DFT results

At the DFT (r2SCAN) level, Ge substituting for P (site 4 of 4) in GaAl5P4Sb2 in P1 (1 in 8) shows a lattice constant a of 3.948 Å, a lattice constant b of 6.707 Å, a lattice constant c of 10.76 Å, a mean distance from the doped site to its 4 nearest neighbours of 2.436 Å and a change in volume per atom of 0.645 %. At the DFT (LDA) level, a neutral W vacancy (next to 5 S and 1 Se) in W3S4Se2 in Cm (27-atom cell, from the pure elements) (remark: doubtful: it includes the strain energy of another functional's geometry) shows a formation energy of 6.52 eV. According to DFT (PBEsol), rock-salt lead telluride(110) (11.4-Å-thick slab) has a calculated band gap of 0.25 eV. In experiments on bulk PbTe (NaCl type, Fm-3m), the band gap is 0.29 eV (at L). According to DFT (PBE), a neutral Se antisite on the Pt site in a sheet of PtSSe2SnTe (36-atom supercell, referenced to the pure elements) (remark: doubtful: it includes the strain energy of another functional's geometry) has a formation energy of 1.62 eV. At the DFT (PBE) level, a Mo substitutional on Ta in HfTaV4 in F-43m, no. 216 (1/4 substitution) shows a lattice constant a of 7.204 Å, a mean distance from the doped site to its 16 nearest neighbours of 3.016 Å and a change in volume per atom of -0.663 %. At the WC level, AgCsF3(100) in I4/mcm, no. 140 (6.3-Å-thick slab) shows a work function of 6.34 eV. At the DFT (PBE) level, the (100) surface of ZrTiO4 in I-4m2 (3.9 Å film) shows an ionization potential of 7.19 eV. At the DFT (r2SCAN) level, Cl2LiNa(11-20) in R-3m, no. 166 (11.3-Å-thick slab) shows a surface energy of 0.35 J/m². At the DFT (LDA) level, a film with its surfaces parallel to the (100) planes of Ni3Pt2 (t_film ≈ 8 Å, surface ∥ parent {211}_cubic, outermost Pt → Au) shows a density of states within about 0.2 eV of the Fermi level of 1.572 states/eV per atom, a spin polarisation near the Fermi level of -71.14 % and a largest spin moment on one atom of 0.709 μB. At the DFT (PBEsol) level, a Cl substitutional on Te (site 2 of 2) in FH2K9Te3 in P-3m1, no. 164 (1/6 substitution) shows a mean distance from the doped site to its 12 nearest neighbours of 3.587 Å and a change in volume per atom of 3.007 %. According to DFT (PBE), a neutral Sn monovacancy in Ge2SiSn in R3m, no. 160 (cell size N_atoms = 28) has a density of states within about 0.4 eV of the Fermi level of 0.245 states/eV per atom. At the PBE+D4 level, a 2D slab of In4SSe2Te in Cm, no. 8 (2L) (remark: doubtful) shows an ionization potential of 5.90 eV. At the DFT (PBEsol) level, a Bi substitutional on Pb in Au2P2Pb in Cmcm, no. 63 (1/6 substitution) shows a substitution energy of -0.02 eV. At the HSE06@PBE level, the (001) surface plane of zinc tungstate (ZnWO4) in P2/c, no. 13 (7.4-Å-thick slab) shows an ionization potential of 8.87 eV. At the DFT (PBE) level, the (11-20) surface of PdAu in R-3m (5.7 Å film) shows a work function of 5.14 eV. At the DFT (PBEsol) level, Nb2O8ScY in P2, no. 3 shows a mean electron effective mass of 2.08 electron masses. At the hybrid DFT (HSE06) level, a 2D slab of Hf2S8TiZr shows a calculated band gap of 1.66 eV. According to HSE06@PBE, WMoS2Se2 in Pm has a calculated smallest direct gap of 1.728 eV. In the lab, WMoS2Se2 (alloy, P63/mmc) shows an optical gap of 1.74 eV (nanostructure, UV-Vis absorbance). According to DFT (PBEsol), a 2D slab of HfS4Zr has an electron affinity of 5.33 eV. At the DFT (PBEsol) level, a Si substitutional on As in paradamite (AsHO5Zn2) (1/4 substitution) shows a lattice constant a of 5.579 Å, a lattice constant b of 5.771 Å, a lattice constant c of 6.689 Å, a mean distance from the doped site to its 4 nearest neighbours of 1.642 Å and a change in volume per atom of -1.876 %. At the rVV10 level, S2SeSn2Te in P1, no. 1 shows a density of states within about 0.4 eV of the Fermi level of 0.274 states/eV per atom. At the PBE+D3(BJ) level, a sheet of WMo3SeTe7 in Pm (2 layers) shows a mean distance to the nearest neighbour of 2.703 Å, a height between the outermost atoms of 23.93 Å and a mean spacing of the layers of 13.30 Å. According to DFT (PBEsol), cubic perovskite NbO3Sr in Pm-3m, no. 221 has a density of states within about 0.4 eV of the Fermi level of 0.235 states/eV per atom. According to DFT (PBEsol), C49 hafnium digermanide(001) (9.4-Å-thick slab) has a density of states within about 0.2 eV of the Fermi level of 0.346 states/eV per atom. According to DFT (r2SCAN), IrO4Rh in Cmmm, no. 65 has a density of states within about 0.4 eV of the Fermi level of 0.499 states/eV per atom. According to PBE+D3, a neutral Li interstitial defect in Al2SeTe in R3m, no. 160 (28-atom supercell, referenced to the pure elements) (remark: doubtful: it includes the strain energy of another functional's geometry) has a formation energy of -0.19 eV. At the r2SCAN+rVV10 level, a (0001) film of RhPd2 (about 14 Å thick ({111} on the underlying cubic axes), with Cu for the outermost Pd) shows a net magnetic moment of 0.45 μB per atom. At the DFT (PBE) level, a sheet of NbSe2 in P63/mmc (3 layers) shows a work function of 5.61 eV. In experiments on NbSe2 (P63/mmc), the work function is 5.9 eV. According to DFT (PBE), a neutral O monovacancy (site 1 of 5) in tavorite FeHLiO5P (cell size N_atoms = 36) (remark: not the ground state; doubtful) has a net spin moment of the cell of 20 μB. According to DFT (r2SCAN), N2NbV in P-6, no. 174 has a density of states within about 0.4 eV of the Fermi level of 0.214 states/eV per atom. According to HSE06@PBE, In2Se3TeZn in Cm, no. 8 has a calculated band gap of 1.39 eV. According to DFT (LDA), the (0001) surface of MgAl2 in P-3m1 (7.2 Å film) (remark: doubtful: it includes the strain energy of another functional's geometry) has a surface energy of 1.07 J/m².